Calculated properties

Q: What does PBE give for the (11-20) surface plane of delafossite copper indium oxide (space group No. 166) (t_film = 10.1 Å)?
A: The ionization potential (IP) is 4.60 eV.

Q: What does r²SCAN+D3(BJ) give for a freestanding sheet of TeSeO₆ (space group No. 5) (2 monolayers)?
A: The ionization potential (IP) is 9.55 eV.

Task: estimate the RPBE result for the (11-20) surface of Sn2PbSeTe2 (space group P3m1) (8.8 Å film).
Answer: ionization potential (IP) 4.41 eV

Task: estimate the PBEsol+D3 result for a freestanding sheet of LiO₄I (space group No. 88) (layer count 1).
Answer: ionization potential (IP) 8.40 eV

Task: estimate the HSE06@PBE result for the (010) surface plane of GaAl₄As₅ (space group No. 8) (t_film = 8.0 Å).
Answer: ionization potential (IP) 5.71 eV

Q: What does HSE06@PBE give for the (110) surface plane of chalcopyrite Ga₂PAs (t_film = 5.9 Å)?
A: The ionization potential (IP) is 5.55 eV.

Q: What does MS2 give for a freestanding sheet of CdI2-type tin diselenide (2 monolayers)?
A: The ionization potential (IP) is 6.20 eV.

Task: estimate the PBE result for the (11-20) surface plane of ZnGeCSe (space group No. 160) (t_film = 7.1 Å).
Answer: ionization potential (IP) 4.92 eV

Q: What does r2SCAN give for the (010) surface plane of GeSiO₄ (space group No. 65) (t_film = 6.1 Å)?
A: The ionization potential (IP) is 8.34 eV.

Q: What does HSE06@PBE give for a freestanding sheet of antimony telluride (space group No. 62) (2 monolayers)?
A: The ionization potential (IP) is 4.73 eV.

Q: What does r2SCAN give for a neutral Se-on-Ga antisite (next to 1 Al, 2 S and 1 Se) in a sheet of AlGa5Se3S3 (36-atom cell) (remark: doubtful)?
A: The ionization potential (IP) is 5.89 eV.

Q: What does PBEsol give for the (010) surface of Na2MnCl4 (space group Pbam) (5.9 Å film)?
A: The ionization potential (IP) is 5.15 eV.

Q: What does HSEsol give for the (100) surface of InGaAlAs3 (space group Imm2) (8.2 Å film)?
A: The ionization potential (IP) is 5.48 eV.

Task: estimate the PBE+D3(BJ) result for a S substitutional on Se (next to 1 Bi and 2 Sb) in a sheet of BiSbSe₂Te (on 1 of 8 sublattice sites) (remark: doubtful).
Answer: ionization potential (IP) 5.61 eV

Task: estimate the PBE0@PBE result for the (100) surface plane of beta-gallium oxide (t_film = 6.0 Å).
Answer: ionization potential (IP) 8.79 eV

Q: What does HSE06@PBE give for a sheet of 3R-MoTe2 (space group R3m) (1 layer)?
A: The ionization potential (IP) is 4.99 eV.
As measured, MoTe2 (P63/mmc) has an ionisation energy of 4.9 eV ((0001) face, photoemission).

Q: What does HSEsol give for a freestanding sheet of Mo₃WS₈?
A: The ionization potential (IP) is 6.34 eV.

Q: What does rev-vdW-DF2 give for a freestanding sheet of α-germanium selenide (space group No. 62) (3 monolayers)?
A: The ionization potential (IP) is 4.72 eV.
Experiment gives GeSe (orthorhombic layered, Pnma) an ionisation energy of 5.48 eV (XPS).

Q: What does HSE06 give for a freestanding sheet of GeSb₂SeTe₃ (space group No. 160) (layer count 1) (remark: doubtful: the step to a band edge, which was taken from another method's bands, may not hold here)?
A: The ionization potential (IP) is 5.24 eV.

Task: estimate the PBE0@PBE result for the (110) surface of TlI (space group Fm-3m) (15.1 Å film).
Answer: ionization potential (IP) 6.25 eV
Experiment gives TlI (Cmcm) an ionisation energy of 5.6 eV (p-type).

Task: estimate the r2SCAN result for the (11-20) surface plane of MgCdTe₂ (space group No. 156) (t_film = 9.2 Å).
Answer: ionization potential (IP) 5.93 eV

Q: What does PBEsol give for the (100) surface plane of SnGe₄Si (space group No. 44) (H-capped slab of thickness 4.1 Å)?
A: The ionization potential (IP) is 4.85 eV.

Task: estimate the PBEsol result for a freestanding sheet of silicon phosphide.
Answer: ionization potential (IP) 5.67 eV

Task: estimate the PBEsol result for the (11-20) surface plane of Ga₅P₄As (space group No. 160) (t_film = 3.9 Å).
Answer: ionization potential (IP) 5.51 eV